First-principles data

Compound & Symmetry & Case & Method & Remark & Result & experiment \\
\hline
BaCdO2 & Pnma & (001) surface & r2SCAN+rVV10 & - & γ_surf 1.11 J/m² & - \\
tetragonal Sn5SbTe4 & I4/mmm & (112) face & DFT-r2SCAN & - & WF 4.32 eV & - \\
LaNiCuSn2 & P4/nmm & (103) surface, no spin & DFT-r2SCAN & - & γ_surf 1.12 J/m² & - \\
trigonal ZrS2 & P-3m1 & - & DFT-r2SCAN & - & λ (r2SCAN, electron doping of 0.1 e/atom) 0.36; r2SCAN logarithmically averaged phonon energy ħω_log with 0.1 added electrons per atom 20.1 meV; anisotropic Tc at a doping of 0.1 electrons per atom (r2SCAN) 0.6 K; SC transition temperature (r2SCAN, electron-doped, 0.1 e⁻/atom) 0.5 K & - \\
orthorhombic Ca3In2O6 & Pmc2_1 & - & DFT-r2SCAN & - & absolute ratio of negative- to positive-Grüneisen mode contributions to thermal expansion at 300 K, calculated with r²SCAN 1 %; orientationally averaged coefficient of linear thermal expansion αL at 300 K from fully quasiharmonic r²SCAN calculations 10.5 ppm/°C & - \\
tetragonal ThIr2Si2 & P4/nmm & (111) face & DFT-r2SCAN & - & γ_surf 1.82 J/m² & - \\
cubic Mg2GeO4 & Fd-3m & - & r2SCAN0 & without LO-TO splitting & highest phonon wavenumber at q = 0 (without LO–TO splitting) 811 cm⁻¹ & highest zone-centre phonon 777 cm⁻¹ (powder, Raman) \\
cubic La6Pd13Zn4 & Im-3m & - & r2SCAN with the coupling to phonons & - & r2SCAN electronic specific heat coefficient γ, including any spin-orbit correction 25.20 mJ/(mol K²) & - \\